First-principles data

compound & symmetry & case & theory & remark & result & expt. \\
\hline
iridium(IV) oxide (IrO$_2$) & Pa$\bar{3}$, No. 205 & - & vdW-DF3-opt2 & - & volume 10 A^3/atom & IrO2 (P42/mnm): volume = 10.68 Å³/atom (diffraction) \\
Ta$_3$NbN$_4$O$_4$ & P1, No. 1 & - & r2SCAN & - & average distance between Nb and its 7 nearest neighbours 2.098 Å & - \\
Cs$_2$TlTaSe$_4$ & I$\bar{4}$2m, No. 121 & - & rev-vdW-DF2 & - & effective mass of electrons 0.94 mₑ & - \\
1T-stannic selenide & - & +1.5% [11$\bar{2}$0] uniaxial strain & PET-OMat-S+D3(BJ) (machine-learned potential) & - & volume 25 A^3/atom & unstrained SnSe2 (P-3m1): volume = 25.73 Å³/atom (diffraction) \\
Sn$_3$Si$_3$N$_8$ & R$\bar{3}$m, No. 166 & - & r2SCAN & without LO-TO splitting & maximum zone-center phonon frequency (no LO-TO splitting) 877 cm⁻¹ & - \\
LiNbO3-type magnesium titanium trioxide & - & (10$\bar{1}$0)-plane biaxial strain: -1% & PBEsol & - & low-frequency dielectric constant 24 & unstrained MgTiO3 (R-3): static permittivity = 17 (ceramic, at 1 MHz) \\
AuInSe$_2$ & R3m, No. 160 & - & PET-MAD-S 1.6 (machine-learned potential) & - & ΔE$_f$ -0.2 eV atom⁻¹ & - \\
tricopper germanide (Cu$_3$Ge) & I4/mmm, No. 139 & - & PBEsol & - & electronic density of states near the Fermi level (within about 0.2 eV) 0.267 states/eV per atom; average Fermi velocity 8.336 10⁵ m/s; Drude ħω_p (rms average over x, y and z) 7.014 eV; basal-plane Drude plasma energy ħω_p 7.463 eV; unscreened plasma frequency along c 6.017 eV; ρ$_{0λ}$ averaged over transport directions 9.511 10⁻¹⁶ Ω m² & - \\
In2Ga2P3Sb & Cmm2 & - & rVV10 & doubtful: it includes the strain energy of another functional's geometry & ΔE$_f$ -0.2 eV atom⁻¹ & - \\
InGa$_5$As$_3$Sb$_3$ & P3m1, No. 156 & (0001)-plane biaxial strain: +2.4% & r2SCAN & without LO-TO splitting & maximum zone-center phonon frequency (no LO-TO splitting) 249 cm⁻¹ & - \\
Lu & P63/mmc & - & PET-OMat-S (machine-learned potential) & - & volume 29 A^3/atom & volume = 29.50 Å³/atom (diffraction) \\
TiMoCSi & Pmm2, No. 25 & - & HSE06 & - & volume 13 A^3/atom & - \\
SrMg$_4$S$_2$O$_3$ & Cm, No. 8 & - & PBEsol & - & low-frequency dielectric constant 10 & - \\
TaNbMo$_2$ & C2/m, No. 12 & - & AM05 & - & ΔE$_f$ -0.1 eV atom⁻¹ & - \\
Ag2MgGeTe4 & I-42m & on the lattice of K2MgGeTe4 & LDA & - & electronic density of states near the Fermi level (within about 0.2 eV) 0.129 states/eV per atom & - \\
anatase-type ZrO2 & I41/amd & - & r2SCAN & - & lattice parameter a 4.014 Å; unit-cell parameter c 10.70 Å; mass density 4.750 g/cc; mean distance to the closest neighbouring atom 2.073 Å; average distance between Zr and its 6 nearest neighbours 2.100 Å & ZrO2 (baddeleyite, P21/c): density = 5.89 g/cm³ (specific gravity) \\
GeTi3C3Sn & Amm2 & - & OFR2 & - & theoretical band-gap energy 0.0 eV & - \\
MgSc$_2$C & R$\bar{3}$m, No. 166 & - & r2SCAN & - & ΔE$_f$ -0.5 eV atom⁻¹ & - \\
Mg2CdTeSe2 & Cc & - & revTPSS & - & effective mass of electrons 0.17 mₑ & - \\
MoInO$_4$ & I4$_1$md, No. 109 & - & PBEsol & - & theoretical band-gap energy 0.0 eV & - \\
La$_2$PdCu & P4/mmm, No. 123 & - & PBEsol & - & softest optical mode frequency at q = 0 (negative if unstable) 49.44 cm⁻¹ & - \\
Ba3Sc2Cu2O5Se2 & I4/mmm & on the lattice of Ba3Sc2Cu2O5S2 & HSE06 & - & theoretical smallest direct gap 2.813 eV & unstrained Ba3Sc2Cu2O5Se2 (I4/mmm): band gap = 3.09 eV (powder, diffuse reflectance) \\
PtSeS & P2/m & - & r2SCAN & doubtful: it includes the strain energy of another functional's geometry & ΔE$_f$ -0.5 eV atom⁻¹ & - \\
MoIr$_5$Al$_4$ & P4/mmm, No. 123 & - & BEEF-vdW & - & volume 14 A^3/atom & - \\
AgCuIn & I4mm, No. 107 & biaxially strained by -4.5% in the (100) plane, cell otherwise fixed & PBEsol & - & electronic density of states near the Fermi level (within about 0.2 eV) 0.231 states/eV per atom; average Fermi velocity 12.19 10⁵ m/s; energy relative to the unstrained structure 52.47 meV per atom; avg. in-plane stress (+ = tension) -12.95 GPa & - \\
Ba$_2$ZrTaO$_6$ & Fm$\bar{3}$m, No. 225 & in the Ba$_2$TiTaO$_6$ lattice & r2SCAN & - & mean distance to the closest neighbouring atom 2.170 Å; ⟨d⟩ from the Zr site to its 6 NNs 2.069 Å & - \\
NaRhTe2 & R3m & - & PBEsol & without LO-TO splitting & maximum zone-center phonon frequency (no LO-TO splitting) 205 cm⁻¹ & - \\
BaCaCdS$_3$ & Cmcm, No. 63 & - & r2SCAN & - & effective mass of electrons 0.55 mₑ & - \\
ZnMoS$_4$ & P2/c, No. 13 & - & SCAN+rVV10 & doubtful: the cell isn't fully relaxed & ΔE$_f$ -0.5 eV atom⁻¹ & - \\
Na4H3F & I4/mmm & - & PBEsol & - & effective mass of electrons 0.53 mₑ & - \\
LiMoOsAl & F$\bar{4}$3m, No. 216 & - & PBEsol & without LO-TO splitting & maximum zone-center phonon frequency (no LO-TO splitting) 476 cm⁻¹ & - \\
Zn3GaN4 & P-43m & - & r2SCAN & - & ΔE$_f$ 0.2 eV atom⁻¹ & - \\